Within DFT (LDA), the (112̄0) surface plane of Co-Pd compound CoPd in R3̄m, #166 (4.0 Å thin film) is found to have an E_vac − E_F of 4.79 eV. Within rSCAN, the (112̄0) surface plane of WAlN₂ (tungsten aluminum nitride) in P3m1, #156 (8.9 Å thin film) is found to have an E_vac − E_F of 3.67 eV. the (0001) t-Te surface (4.0 Å thin film) was studied in PBE+D3(BJ), where its E_vac − E_F equals 4.09 eV. Experiment gives Te (hexagonal, P3121) a work function of 4.95 eV. The (100) surface plane of Co₂ZrSi₂ (cobalt zirconium silicide) in I4/mmm, #139 (7.4 Å thin film) was studied in DFT (LDA), where its E_vac − E_F equals 4.75 eV. The (111) surface of L12 Ag3Au in Pm-3m (4.8 Å film) was studied in DFT-PBE, where its E_vac − E_F equals 4.82 eV. Within DFT-r2SCAN, the (110) surface plane of TiNbC₂ (titanium niobium carbide) in P4/mmm, #123 (11.0 Å thin film) is found to have an E_vac − E_F of 3.72 eV. Within DFT-PBE, the (110) surface plane of MoCoSi (molybdenum cobalt silicide) in F4̄3m, #216 (3.9 Å thin film) is found to have an E_vac − E_F of 4.57 eV. Within optB86b-vdW, a (001) thin film of Ni-Cu compound NiCu₆ (t_film ≈ 8 Å, surface ∥ parent {311}_cubic) is found to have an E_vac − E_F of 4.75 eV. The (101) surface of tetragonal BaFe2As2 in I4/mmm (11.2 Å film) was studied in DFT-PBE (remark: doubtful), where its E_vac − E_F equals 4.12 eV. In the lab, BaFe2As2 (122-type iron arsenide, I4/mmm) shows a work function of 1.8 eV ((001) face, photoemission spectroscopy). The (110) surface plane of SrPdPtAs₂ (strontium palladium platinum arsenide) in P4/nmm, #129 (8.9 Å thin film) was studied in DFT-PBE, where its E_vac − E_F equals 3.89 eV. The (100) surface of C54 TiSi2 in Fddd (3.6 Å film) was studied in DFT-PBE, where its E_vac − E_F equals 3.92 eV. Measurements on TiSi2 (Fddd) find a work function of 3.95 eV. Within DFT-PBE, V_Cu⁰ in a sheet of CuBr₂ (copper bromide) (36-site supercell) (remark: doubtful: the cells may be in different spin or electronic states, so their differences needn't come from the stated change) is found to have an E_vac − E_F of 6.12 eV. The (010) surface plane of HfZrH₄ (hafnium zirconium hydride) in C2/m, #12 (5.3 Å thin film) was studied in DFT-PBE, where its E_vac − E_F equals 2.73 eV. Within DFT-PBE, the (112̄0) surface plane of TaNbC₂ (tantalum niobium carbide) in R3̄m, #166 (6.3 Å thin film) is found to have an E_vac − E_F of 4.22 eV. Within DFT-PBEsol, the (010) surface of PtNiGe2 in P21/c (8.9 Å film) is found to have an E_vac − E_F of 4.76 eV. Within DFT (LDA), a (101) film of NiCu (about 8 Å thick ({111} on the underlying cubic axes), with Ru for the outermost Cu) is found to have an E_vac − E_F of 5.68 eV. The (110) surface of B2 NiAl in Pm-3m (8.2 Å film) was studied in DFT-PBEsol, where its E_vac − E_F equals 4.86 eV. In the lab, the (110) surface of NiAl (Pm-3m) shows a work function of 4.81 eV (CsCl structure (B2), (110) face, photoemission low-energy cutoff). Within DFT-PBE, the (110) surface plane of Co-Pt-Ni compound CoPt₂Ni in Pmmm, #47 (4.3 Å thin film) is found to have an E_vac − E_F of 5.27 eV. Within DFT-PBE, the (110) surface of NiCuAl2 in P4/mmm (4.1 Å film) is found to have an E_vac − E_F of 4.62 eV. The (100) surface of NiZrP2 in P4/nmm (7.2 Å film) was studied in DFT (LDA), where its E_vac − E_F equals 4.82 eV. Within DFT (LDA), a (110) thin film of TiFeSb (titanium iron antimonide) (~8 Å thick, outermost Ti replaced by Zn) (remark: doubtful) is found to have an E_vac − E_F of 4.51 eV. the (111) L12 Zn₃Ti surface (6.7 Å thin film) was studied in DFT-PBEsol, where its E_vac − E_F equals 4.01 eV. An atomically thin sheet of SnHfS₃Se in Cm, #8 (1-layer) was studied in rev-vdW-DF2 (remark: doubtful), where its E_vac − E_F equals 6.41 eV. An atomically thin sheet of 6R-TaS₂ in R3m, #160 (2-layer) was studied in DFT-PBEsol (remark: doubtful), where its E_vac − E_F equals 5.93 eV. Measurements on TaS2 (P63/mmc) find a work function of 5.6 eV.